First-principles data

compound & symmetry & case & functional & remark & result & experiment \\
\hline
ZnO & F-43m & - & DFT (r2SCAN) & - & hole conductivity effective mass (directional harmonic mean) 0.502 m_e & ZnO (P63mc): hole mass 0.59 m_e (overall value) \\
ordered CdSe$_{0.5}$Te$_{0.5}$ & R3m & - & DFT (PBE) & - & calculated bandgap 0.26 eV & - \\
TiMoCoAu & P4mm & +1.6% biaxial strain in the (001) plane & DFT (r2SCAN) & - & electronic DOS in a window of about ±0.2 eV centered on the Fermi energy 1.000 states/eV per atom; mean Fermi speed 2.612 10⁵ m/s & - \\
Sb$_2$AlP$_3$ & P$\bar{6}$m2 & - & MACE-MPA-0 (machine-learned potential) & - & volume 25.6 Å^3/atom & - \\
PtCuSn$_2$ & P$\bar{3}$m1 & -1% biaxial strain in the (0001) plane & PET-OMat-S (machine-learned potential) & - & volume 19.9 Å^3/atom & - \\
CdSnGe$_2$O$_7$ & C2 & -2.4% biaxial strain in the (001) plane & r2SCAN+rVV10 & - & hole conductivity effective mass (directional harmonic mean) 2.211 m_e; ΔE vs. the undeformed cell 8.666 meV per atom; ⟨σ$_∥$⟩ (tension positive) -4.241 GPa & - \\
MoSe$_2$ (molybdenum diselenide) & - & 2D form, on the lattice of MoS2 & DFT (PBEsol) & - & min. optical phonon freq. at Γ (imag. as negative) 169.9 cm⁻¹ & - \\
Ga2AlPAs2 & I-4m2 & - & DFT (PBEsol) & - & hole conductivity effective mass (directional harmonic mean) 0.171 m_e & - \\
ordered Ga$_{0.5}$Al$_{0.5}$P & R3m & - & DFT (PBEsol) & - & compression modulus 86 GPa & - \\
PtNi$_3$Ge$_2$Si$_2$ & Pm & - & SevenNet-0 (machine-learned potential) & - & compression modulus 146 GPa & - \\
CoCu & R$\bar{3}$m & at 12 GPa & DFT (PBE) & - & density of states at the Fermi energy 0.968 states/eV per atom; mean Fermi speed 3.622 10⁵ m/s; spin polarisation in the vicinity of the Fermi level -64.32 %; largest single-site spin moment (m$_{max}$) 1.527 μB & - \\
Na2Li2MnO4 & Cmcm & - & PBE+U & - & lattice parameter along the a axis 8.959 Å; b lattice parameter 7.823 Å; c lattice constant 6.472 Å & - \\
Ru5Rh & C2/m & +1.6% biaxial strain in the (001) plane & PET-OMat-S (machine-learned potential) & - & ΔE vs. the undeformed cell 13.78 meV per atom; ⟨σ$_∥$⟩ (tension positive) 9.578 GPa & - \\
melilite-type Ca$_2$CoSi$_2$O$_7$ & - & spins alternating (100) planes & DFT (LDA) & - & largest single-site spin moment (m$_{max}$) 2.482 μB & Ca2CoSi2O7 (melilite (averaged tetragonal structure), P-421m): ordered moment 3.1 μB (single crystal, for Co, 2 K, single-crystal neutron diffraction) \\
dyscrasite (Ag$_3$Sb) & Pmm2 & - & DFT (r2SCAN) & - & lattice parameter along the a axis 3.245 Å; b lattice parameter 4.700 Å; c lattice constant 5.166 Å; theoretical density 9.386 g/cm³; average nearest-neighbor distance 2.917 Å & a = 3.008, b = 4.828, c = 5.214 Å (on the paper's own axes), density 9.74 g/cm³ (dyscrasite) \\
GaB4N5 & R3m & - & LAK & - & calculated min. direct gap 3.685 eV & - \\
M'-yttrium tantalate & - & - & SevenNet-0 (machine-learned potential) & - & volume 12.7 Å^3/atom & volume 12.25 Å³/atom (diffraction) \\
BaCaSn2O6 & Amm2 & - & DFT (PBEsol) & - & CBM effective mass 0.26 m_e & - \\
In$_2$Al$_2$BAs$_5$ & Cm & -1% biaxial strain in the (001) plane & DFT (PBEsol) & - & ΔE vs. the undeformed cell 1.672 meV per atom; ⟨σ$_∥$⟩ (tension positive) -1.177 GPa & - \\
Bi$_2$AlFeO$_6$ & R3 & - & DFT (PBEsol) & not the ground state & stiffness matrix element C44 49.25 GPa; largest single-site spin moment (m$_{max}$) 3.950 μB; Hill-averaged Poisson ratio 0.309; polycrystalline longitudinal elastic wave velocity v$_l$ 4.865 km s⁻¹; shear sound speed (polycrystalline) 2.559 km s⁻¹; Debye temperature from elastic constants 375.0 K & - \\
Fe6CoPt & P4/mmm & -1.2% uniaxial strain along [110] & SevenNet-l3i5 (machine-learned potential) & - & volume 12.1 Å^3/atom & - \\
B2 nickel monoaluminide & - & -2% biaxial strain in the (110) plane & MS2 & - & volume 11.3 Å^3/atom & unstrained NiAl (Pm-3m): volume 11.96 Å³/atom (diffraction) \\
beta-NaS & P63/mmc & started as P63/mmc & PET-OMat-S (machine-learned potential) & - & volume 22.6 Å^3/atom & NaS (R-3m): volume 26.23 Å³/atom (diffraction) \\
Si3C5 & - & sheet & HSE06@PBE & - & calculated bandgap 1.63 eV & - \\